DFT results

compound & symmetry & system & theory & remark & result & experimental value \\
\hline
BeCdSe2 & P-4m2 & - & PET-OMat-S+D3(BJ) (machine-learned potential) & doubtful: the cell and its end members may not have kept one structure & energy of mixing from BeSe and CdSe in the F-43m structure 75.06 meV/atom & - \\
ordered Ga$_{0.25}$Al$_{0.75}$N & P-4m2 & -3.6% biaxial strain in the (001) plane, other dimensions held & GGA-PBEsol & - & energy relative to the unstrained cell 41.31 meV/atom; mean in-plane stress, positive in tension -18.37 GPa & - \\
GeSbF5 & C2/c & - & r2SCAN meta-GGA & - & formation energy -2.2 eV per atom & - \\
Mg$_2$BeCd$_3$Te$_6$ & P3m1 & - & GGA-PBEsol & without LO-TO splitting & highest zone-center phonon 458 cm⁻¹ & - \\
KIrSe2 & P-3m1 & - & GGA-PBEsol & - & volume 23 Å³ per atom & - \\
PbSnO$_3$ & R-3 & - & GGA-PBEsol & - & volume 17 Å³ per atom & PbSnO3 (Fd-3m): volume = 15.39 Å³/atom (diffraction) \\
BaSrAg$_2$P$_2$ & P-3m1 & - & PET-MAD-S 1.6 (machine-learned potential) & - & volume 25 Å³ per atom & - \\
YRu$_2$P$_2$ & I4/mmm & - & HSE12s & - & density of states within about 0.2 eV of the Fermi level 0.265 states/eV per atom & - \\
CsLiMgO$_2$ & C2/m & - & MACE-MPA-0 (machine-learned potential) & - & lowest optical phonon at the zone centre (negative if imaginary) 34.49 cm⁻¹ & - \\
NiWB$_2$ & Pm & - & PET-OMat-S (machine-learned potential) & - & highest zone-centre vibration of the computed cell 740.5 cm⁻¹; energy of mixing from WB and NiB in the Cmcm structure 60.54 meV/atom & - \\
Li$_2$GaAlO$_4$ & I-4 & - & HSE06 hybrid DFT & - & computed band gap 6.0 eV & - \\
In$_2$Ga$_2$SSe$_3$ & Pm & - & PET-MAD-S 1.6+D3(BJ) (machine-learned potential) & - & volume 26 Å³ per atom & - \\
Mg2Cd4SeSTe4 & Cm & - & MACE-MPA-0 (machine-learned potential) & - & shear modulus (Hill average) 12.79 GPa; Young's modulus (Hill average) 34.40 GPa; highest zone-centre vibration of the computed cell 251.8 cm⁻¹; energy of mixing from MgCd2STe2 and MgCd2SeTe2 in the P3m1 structure -2.072 meV/atom; Poisson's ratio (Hill average) 0.344; longitudinal speed of sound in a polycrystal 3.385 km/s & - \\
Fe$_3$Pt$_3$Sb$_2$As & P-6 & - & GGA-PBEsol & - & volume 17 Å³ per atom & - \\
Ca$_2$Sn$_3$O$_8$ & C2/m & -2% uniaxial strain along [010] & r2SCAN meta-GGA & - & lattice constant a 11.39 Å; lattice constant b 6.222 Å; lattice constant c 5.376 Å; density 5.244 g/cm³; mean distance to the nearest neighbour 2.096 Å; shortest distance from Sn to its first shell of neighbours 2.030 Å & - \\
Zn4CdS2Te3 & Cm & - & Stillinger-Weber (force field) & - & volume 26 Å³ per atom & - \\
Sr2AlVO6 & Fm-3m & - & HSE06 hybrid DFT & - & computed band gap 2.6 eV & - \\
Li$_6$OTe$_2$ & P-3m1 & - & PET-OMat-S (machine-learned potential) & without LO-TO splitting & highest zone-center phonon 516 cm⁻¹ & - \\
YPd2AgGa2 & P-3m1 & - & r²SCAN+SOC & - & volume 18 Å³ per atom & - \\
Y$_2$VAsO$_8$ & I-4m2 & - & GGA-PBEsol & - & electron effective mass 2.10 electron masses & - \\
ordered Ta$_{0.25}$Nb$_{1.75}$Mo & I4/mmm & - & r2SCAN meta-GGA & - & density 9.828 g/cm³; mean distance to the nearest neighbour 2.789 Å; lattice constant a 4.574 Å; lattice constant c 19.62 Å; mean distance from Ta to its 8 nearest neighbours 2.862 Å; mean distance from Nb to its 8 nearest neighbours 2.819 Å & - \\
wurtzite ZnO & P63mc & +1% uniaxial strain along [11-20] & GGA-PBEsol & - & energy relative to the unstrained cell 0.419 meV/atom; uniaxial stress, positive in tension 1.144 GPa & - \\
AgAlO$_2$ & P6$_3$/mmc & +0.75% biaxial strain in the (11-20) plane & r2SCAN meta-GGA & - & strain normal to the (11-20) plane -0.360 % & - \\
RaS2 & C2/c & +1.6% biaxial strain in the (001) plane & r2SCAN meta-GGA & - & volume 33 Å³ per atom & - \\